DFT results

When O (P3<sub>2</sub>21, No. 154) is calculated with r²SCAN+D3(BJ), the V/N is 11.6 Å3/atom.
When rhombohedral CdSnO<sub>3</sub> is calculated with SevenNet-0 (machine-learned potential), the total energy with respect to the C2/m structure is -87.67 meV atom⁻¹.
We ran LAK on InAlAsSb (R3m, No. 160) and found that its E<sub>form</sub> is -0.38 eV atom⁻¹.
We ran MACE-MPA-0 (machine-learned potential) on SrPbTi<sub>2</sub>O<sub>6</sub> (I4mm, No. 107) and found that its lowest ω<sub>opt</sub>(Γ) (< 0 if imaginary) is 39.20 cm⁻¹.
When SiO<sub>2</sub> (P6<sub>2</sub>22, No. 180) (+2% biaxial strain in the (0001) plane) is calculated with PET-OMat-S (machine-learned potential), the V/N is 14.2 Å3/atom. As measured, unstrained SiO2 (P6222) has a volume of 13.23 Å³/atom (diffraction).
When GeSi<sub>7</sub> (R3m, No. 160) (-2.25% biaxial strain in the (0001) plane, other dimensions held) is calculated with Tersoff (force field), the strain energy per atom is 15.86 meV atom⁻¹ and the mean biaxial stress (tension positive) is -5.818 GPa.
When LiBiS<sub>2</sub> (R-3m, No. 166) is calculated with SevenNet-0 (machine-learned potential), the V/N is 21.8 Å3/atom.
We ran PBEsol on Ti<sub>2</sub>RuCu (P4mm, No. 99) and found that its density ρ is 7.688 g/cm3, its mean distance to the closest neighbouring atom is 2.563 Å, its a is 3.138 Å, its lattice constant c is 5.712 Å and its average distance from the Ru site to its 14 nearest neighbors is 2.797 Å.
We ran HSE06@PBE on GaAlS<sub>3</sub> (Cm, No. 8) and found that its theoretical E<sub>gap</sub> is 2.22 eV.
When HfZr<sub>3</sub>O<sub>8</sub> (P1, No. 1) is calculated with PBE, the E<sub>form</sub> is -3.49 eV atom⁻¹.
We ran PBE on SnO2 (C2/c) and found that its density ρ is 4.962 g/cm3, its mean distance to the closest neighbouring atom is 1.978 Å, its a is 10.01 Å, its b lattice parameter is 5.585 Å, its lattice constant c is 7.411 Å and its conventional unit cell angle β is 103.2 degrees. When SnO2 (phase not stated) is measured, the density is 6950 kg/m³ (tetragonal).
We ran PET-OMat-S (machine-learned potential) on CsGaRe<sub>2</sub>O<sub>6</sub> (P4/mmm, No. 123) (-1% biaxial strain in the (001) plane) and found that its strain energy per atom is 3.463 meV atom⁻¹ and its mean biaxial stress (tension positive) is -4.111 GPa.
We ran PBEsol on Na<sub>3</sub>VO<sub>4</sub> (I-42m, No. 121) (+2.4% biaxial strain in the (001) plane, other dimensions held) and found that its lowest ω<sub>opt</sub>(Γ) (< 0 if imaginary) is 138.5 cm⁻¹, its mean clamped-ion dielectric constant is 2.643, its polarization-averaged long-wavelength refractive index is 1.626 and its birefringence (n<sub>e</sub> − n<sub>o</sub>) is -0.005.
When double perovskite Ba<sub>2</sub>CaOsO<sub>6</sub> is calculated with PET-OMat-S (machine-learned potential), the V/N is 15.1 Å3/atom. When it is measured, the volume is 14.60 Å³/atom (diffraction).
When NbMoN<sub>2</sub> (Cm, No. 8) (-2% biaxial strain in the (001) plane) is calculated with PBEsol, the V/N is 9.9 Å3/atom.
When VSnPtSe<sub>6</sub> (P3m1, No. 156) is calculated with LDA (remark: doubtful: it includes the strain energy of another functional's geometry), the E<sub>form</sub> is -0.41 eV atom⁻¹.
When BaPbSn<sub>2</sub>O<sub>6</sub> (P4/mmm, No. 123) is calculated with PBE0@PBE, the theoretical E<sub>gap</sub> is 3.06 eV.
When BaAl<sub>2</sub>ZrO<sub>6</sub> (P4/mmm, No. 123) is calculated with MACE-MPA-0 (machine-learned potential), the bulk modulus B is 175 GPa.
We ran LDA on ScAlN<sub>2</sub> (R-3m, No. 166) (+1% biaxial strain in the (0001) plane) and found that its V/N is 9.7 Å3/atom.
We ran PBE on WMo<sub>2</sub> (Fmmm, No. 69) (+1% biaxial strain in the (100) plane) and found that its V/N is 16.1 Å3/atom.
We ran PBE on Sr<sub>3</sub>Mo<sub>2</sub>O<sub>9</sub> (R-3c, No. 167) (at 1.5 GPa) and found that its theoretical E<sub>gap</sub> is 2.71 eV.
We ran PBEsol on InAlPSb (Pmm2, No. 25) (-3% uniaxial strain along [001], other dimensions held) and found that its strain energy per atom is 6.537 meV atom⁻¹ and its σ (uniaxial, tension positive) is -2.594 GPa.
We ran MACE-MPA-0 (machine-learned potential) on PbCdSSe (R3m, No. 160) (-1% uniaxial strain along [0001]) and found that its V/N is 25.1 Å3/atom.
We ran PBEsol on In3AlO6 (Cm) and found that its direction-averaged hole mass m<sub>h</sub> (harmonic mean) is 1.545 m₀.
We ran PET-MAD-S 1.6 (machine-learned potential) on CaZn<sub>2</sub> (Imma, No. 74) (at 2 GPa) and found that its V/N is 19.8 Å3/atom.
When InAlO<sub>3</sub> (Cm, No. 8) (on the lattice of GaAlO3) is calculated with PBEsol (remark: doubtful), the direction-averaged hole mass m<sub>h</sub> (harmonic mean) is 1.666 m₀.
When K2PdC2 (P-3m1) (-1.2% uniaxial strain along [0001]) is calculated with rSCAN, the theoretical E<sub>gap</sub> is 1.49 eV. In the lab, K2PdC2 (P-3m1) shows an optical gap of 2.55 eV (at the absorption edge's inflection point, at an unstated temperature, by diffuse reflectance, on a powder).
When Ge<sub>3</sub>Si<sub>3</sub>N<sub>8</sub> (P-6, No. 174) is calculated with AM05, the theoretical direct gap E<sub>g</sub>,dir is 3.147 eV.
We ran PBEsol on Si<sub>3</sub>C<sub>2</sub>Sn (I-4m2, No. 119) (at 10 GPa) and found that its electronic DOS in a window of about ±0.2 eV centered on the Fermi energy is 0.279 states/eV per atom.
When an isolated sheet of Ge<sub>4</sub>P<sub>2</sub>BrCl (+6% uniaxial strain in its plane, at right angles to a shortest lattice vector, other dimensions held) is calculated with PBEsol (remark: doubtful), the ionization potential is 5.40 eV.
When InCuH<sub>2</sub>O<sub>2</sub> (P-4m2, No. 115) (at 8 GPa) is calculated with PET-MAD-S 1.6 (machine-learned potential), the V/N is 10.0 Å3/atom.
When fluorite TiO<sub>2</sub> (Fm-3m, No. 225) (at 6 GPa) is calculated with PBEsol, the V/N is 8.9 Å3/atom. In experiments on TiO2 (P42/mnm) at ambient pressure, the volume is 10.41 Å³/atom (diffraction).